First-principles data

Task: estimate the HSE06+D3 result for Mn₄Nb₂O₉ (P-3c1) (remark: D3 may have made this false).
Answer: mean atomic volume 11.4 Å³ per atom
Experimentally, it has a volume of 11.74 Å³/atom (diffraction).

Task: estimate the LAK result for cubic VN.
Answer: mean atomic volume 9.3 Å³ per atom
In the lab, it shows a volume of 8.82 Å³/atom (293 K, diffraction).

Q: What does DFT-LDA give for LaSbS2Br2 (P21/c)?
A: The mean atomic volume is 26.1 Å³ per atom.
Experimentally, it has a volume of 28.48 Å³/atom (diffraction).

Q: What does r²SCAN give for Cs₂SnI₆ double perovskite?
A: The mean atomic volume is 46.1 Å³ per atom.
Experimentally, Cs2SnI6 (Fm-3m) has a volume of 43.67 Å³/atom (293 K, diffraction).

Task: estimate the r2SCAN+D3 result for wakefieldite-(Nd) (NdVO₄).
Answer: mean atomic volume 14.4 Å³ per atom
Experimentally, NdVO4 (I41/amd) has a volume of 14.39 Å³/atom (diffraction).

Task: estimate the r2SCANh result for calcite CaCO3 (R-3c).
Answer: mean atomic volume 12.2 Å³ per atom
In the lab, it shows a volume of 12.29 Å³/atom (298 K, diffraction).

Task: estimate the revPBE result for rock-salt HfN (Fm-3m).
Answer: mean atomic volume 11.9 Å³ per atom
Measurements on it find a volume of 11.53 Å³/atom (diffraction).

Q: What does r2SCANh give for inyoite (CaB₃O₃(OH)₅·4H₂O)?
A: The mean atomic volume is 8.3 Å³ per atom.

Q: What does GGA-PBEsol give for Ba(IO₃)₂·H₂O (C2/c)?
A: The mean atomic volume is 14.6 Å³ per atom.
Experiment gives it a volume of 14.91 Å³/atom (diffraction).

Q: What does r2SCAN0 give for GaSb?
A: The mean atomic volume is 28.3 Å³ per atom.

Q: What does r²SCAN give for hexagonal PtPb?
A: The mean atomic volume is 22.4 Å³ per atom.
When PtPb (P63/mmc) is measured, the volume is 21.49 Å³/atom (diffraction).

Task: estimate the PBE+D3 result for AuCu3-type YPt₃.
Answer: mean atomic volume 16.9 Å³ per atom
In the lab, YPt3 (Pm-3m) shows a volume of 16.84 Å³/atom (diffraction).

Q: What does HSE06+D3 give for L21 Rh₂MnGe?
A: The mean atomic volume is 13.3 Å³ per atom.

Q: What does PBE0 give for matlockite-type PbBrF?
A: The mean atomic volume is 22.9 Å³ per atom.
Experiment gives it a volume of 22.10 Å³/atom (diffraction).

Task: estimate the r²SCAN result for CsCl-type CsAu.
Answer: mean atomic volume 39.3 Å³ per atom
Measurements on it find a volume of 38.60 Å³/atom (293 K, diffraction).

Task: estimate the r2SCAN+D4 result for AgCd2GaS4 (Pmn21).
Answer: mean atomic volume 23.2 Å³ per atom
Experimentally, it has a volume of 23.30 Å³/atom (293 K, diffraction).

Q: What does r²SCAN give for B2 LaMg (Pm-3m)?
A: The mean atomic volume is 31.5 Å³ per atom.
Experiment gives it a volume of 31.05 Å³/atom (diffraction).

Task: estimate the GGA-PBEsol result for C15 ScAl₂ (Fd-3m).
Answer: mean atomic volume 17.8 Å³ per atom

Q: What does BEEF-vdW give for Ba3Zr2S7 (P42/mnm)?
A: The mean atomic volume is 27.3 Å³ per atom.
In the lab, it shows a volume of 26.32 Å³/atom (153 K, diffraction).

Task: estimate the SCAN result for ErSi (Cmcm).
Answer: mean atomic volume 20.5 Å³ per atom
Experimentally, it has a volume of 20.49 Å³/atom (diffraction).

Q: What does BEEF-vdW give for C15 NdPt₂?
A: The mean atomic volume is 20.2 Å³ per atom.
When it is measured, the volume is 18.98 Å³/atom (diffraction).

Q: What does r2SCANh give for Os2Si3 (Pbcn)?
A: The mean atomic volume is 13.9 Å³ per atom.
In experiments on Os2Si3 (Pbcn), the volume is 13.74 Å³/atom (diffraction).

Task: estimate the HSE result for magnesite (MgCO3) (R-3c).
Answer: mean atomic volume 9.4 Å³ per atom
In experiments on it, the volume is 9.31 Å³/atom (297 K, diffraction).

Q: What does BLYP give for trippkeite CuAs₂O₄ (remark: it relaxed far from the starting structure)?
A: The mean atomic volume is 20.2 Å³ per atom.
When CuAs2O4 (P42/mbc) is measured, the volume is 14.69 Å³/atom (diffraction).

Q: What does vdW-DF3-opt2 give for Heusler Pd₂HfGa?
A: The mean atomic volume is 16.2 Å³ per atom.

Task: estimate the optB86b-vdW result for marcasite-type OsP₂.
Answer: mean atomic volume 14.8 Å³ per atom
In experiments on it, the volume is 14.45 Å³/atom (120 K, diffraction).

Q: What does vdW-DF-cx give for PbVO₃Cl (Pnma)?
A: The mean atomic volume is 15.6 Å³ per atom.

Q: What does revTPSS give for zinc-blende ZnSe (F-43m)?
A: The mean atomic volume is 22.9 Å³ per atom.
When ZnSe (F-43m) is measured, the volume is 22.55 Å³/atom (diffraction).

Task: estimate the BLYP result for Ce₂O₃ (P-3m1).
Answer: mean atomic volume 16.3 Å³ per atom
As measured, Ce2O3 (P321) has a volume of 15.80 Å³/atom (diffraction).

Q: What does vdW-DF-cx give for Rb2CuCl4 (Cmce)?
A: The mean atomic volume is 27.6 Å³ per atom.
When it is measured, the volume is 28.70 Å³/atom (diffraction).

Task: estimate the BLYP result for B2 GdRh.
Answer: mean atomic volume 21.8 Å³ per atom
In experiments on it, the volume is 20.27 Å³/atom (diffraction).

Task: estimate the RPBE result for Pb₂NbO₂(SeO₃)₂Cl (P2₁) (remark: it relaxed far from the starting structure).
Answer: mean atomic volume 19.5 Å³ per atom
Experiment gives it a volume of 16.40 Å³/atom (293 K, diffraction).